Calculated properties

optB86b-vdW predicts that CrW3C2N2 (P-6m2) has an atomic volume of 9.8 Å³ per atom.
r2SCAN predicts that trigonal Ba3 Fe2 O9 Pb1 (P-3m1) (remark: not the ground state) has an atomic volume of 13.3 Å³ per atom.
BEEF-vdW predicts that orthorhombic Nb5 Sn1 (Cmmm) has an atomic volume of 18.7 Å³ per atom.
PBEsol predicts that monoclinic Ga3 Ni2 Y2 (C2/m) has an atomic volume of 17.1 Å³ per atom.
r²SCAN+rVV10 predicts that rhombohedral S3 Sc4 (R-3m) has an atomic volume of 19.0 Å³ per atom.
PET-MAD-S 1.6 (machine-learned potential) predicts that A15 triniobium germanide (biaxial ε_∥ = -1%, (111) plane) has an atomic volume of 17.0 Å³ per atom. Measurements on unstrained Nb3Ge (Pm-3n) find a volume of 17.25 Å³/atom (diffraction).
MACE-MPA-0 (machine-learned potential) predicts that monoclinic Rb1 Ru1 S2 (C2/c) (P = 1.5 GPa) has an atomic volume of 25.5 Å³ per atom.
HSE06+D3(BJ) gives monoclinic LiH4PCO3 (P21/c) an atomic volume of 9.6 Å³ per atom. When LiH4PCO3 (P21/c) is measured, the volume is 9.95 Å³/atom (85 K, diffraction).
PET-MAD-S 1.6 (machine-learned potential) gives monoclinic C1 Si9 Sn4 (Cm) ([001] axis strained uniaxially by +0.8%) an atomic volume of 21.8 Å³ per atom.
MACE-MPA-0 (machine-learned potential) predicts that hexagonal In1 Pd1 Pt1 Y1 (P63mc) has an atomic volume of 20.8 Å³ per atom.
PBEsol predicts that X2-yttrium oxyorthosilicate (biaxial ε_∥ = +2%, (001) plane) has an atomic volume of 13.6 Å³ per atom. In experiments on unstrained Y2SiO5 (C2/c), the volume is 13.83 Å³/atom (diffraction).
r2SCAN predicts that tetragonal Ag1 Be1 Na1 Se4 Si1 (I-4) (I-4-ordered, unlike-pair fraction 33%) has an atomic volume of 23.1 Å³ per atom.